Computed values

- Ga3Cu2 (No. 164): PET-OMAD-S (machine-learned potential) atomic volume 14.9 Å^3/atom
- SrHfPd2 (P4/mmm): optB86b-vdW atomic volume 21.3 Å^3/atom
- GaCdAsS (No. 160): WC atomic volume 24.0 Å^3/atom
- AlRuSc2 (No. 225): r2SCAN atomic volume 17.7 Å^3/atom
- GaAl2InAs2Sb2 (No. 6), (010)-plane biaxial strain: +0.75%: PBEsol atomic volume 27.3 Å^3/atom
- Sn3Se2Te (No. 15): LDA atomic volume 27.7 Å^3/atom
- L10 CuAu, +2% uniaxial deformation along [110]: rVV10+SOC atomic volume 15.3 Å^3/atom; vs expt.: unstrained CuAu (P4/mmm): volume = 14.39 Å³/atom (diffraction)
- In3GaSb4 (Pmm2): r2SCAN atomic volume 33.5 Å^3/atom
- AgAlTe2 (P42/m): r2SCAN atomic volume 36.2 Å^3/atom; vs expt.: AgAlTe2 (I-42d): volume = 29.31 Å³/atom (diffraction)
- FeGa (Pm-3m): HSE06 (remark: doubtful: the run may have ended in a false, metastable or unconverged electronic or spin state) atomic volume 13.8 Å^3/atom; vs expt.: FeGa (R-3m): volume = 13.33 Å³/atom (diffraction)
- CuKCs2F6 double perovskite, (111)-plane biaxial strain: -0.8%: HSE06 atomic volume 18.2 Å^3/atom
- HfCa2S4 (No. 139): PBEsol atomic volume 23.8 Å^3/atom
- zinc-blende AlSb, (001)-plane biaxial strain: -2.4%: rSCAN atomic volume 28.8 Å^3/atom; vs expt.: unstrained AlSb (F-43m): volume = 28.86 Å³/atom (diffraction)
- antifluorite Mg2C: revM06 atomic volume 13.0 Å^3/atom
- CuPdAsO (No. 129): MACE-MPA-0 (machine-learned potential) atomic volume 17.1 Å^3/atom
- AlScBa (No. 139): r2SCAN+SOC atomic volume 32.9 Å^3/atom
- SnSSe (No. 186): rVV10 atomic volume 25.2 Å^3/atom
- CrTa3 (No. 123), (100)-plane biaxial strain: +2%: LDA atomic volume 15.9 Å^3/atom
- Bi2GaBaLi (No. 119): r2SCAN atomic volume 29.9 Å^3/atom
- Ta2MoSi6 (C222): LDA atomic volume 13.7 Å^3/atom
- AgGeSb (P213): PBEsol atomic volume 22.2 Å^3/atom
- Bi2CaO4 (No. 12): r2SCAN+D3(BJ) atomic volume 16.8 Å^3/atom
- Zn2LaBaSr8 (No. 139): MACE-MPA-0 (machine-learned potential) atomic volume 44.3 Å^3/atom
- CaIrO3-type MgGeO3: r2SCAN+D3(BJ)-ATM atomic volume 9.0 Å^3/atom; vs expt.: MgGeO3 (C2/c): volume = 10.88 Å³/atom (293 K, diffraction)
- MoW4 (No. 69): PBEsol atomic volume 15.6 Å^3/atom
- AuAg3CsRbSb2 (No. 8): optB86b-vdW atomic volume 37.0 Å^3/atom
- V2CGe (P63/mmc), at 3 GPa: LDA atomic volume 11.1 Å^3/atom
- AuPd2 (I4/mmm): BEEF-vdW atomic volume 16.7 Å^3/atom
- SiP (No. 12), -1.5% uniaxial deformation along [010]: PET-MAD-S 1.6+D3(BJ) (machine-learned potential) atomic volume 19.9 Å^3/atom; vs expt.: unstrained SiP (Cmc21): volume = 20.64 Å³/atom (293 K, diffraction)
- TaSnTiSe6 (No. 156), (10-10)-plane biaxial strain: +1%: BEEF-vdW atomic volume 26.3 Å^3/atom
- Ga4In2NP4As (No. 1), (100)-plane biaxial strain: -0.5%: PET-OMAD-S+D3(BJ) (machine-learned potential) atomic volume 19.7 Å^3/atom
- Hf3S2Se2Te2 (P3m1), -0.75% biaxial strain in the (0001) plane: r2SCAN+D3(BJ) atomic volume 25.7 Å^3/atom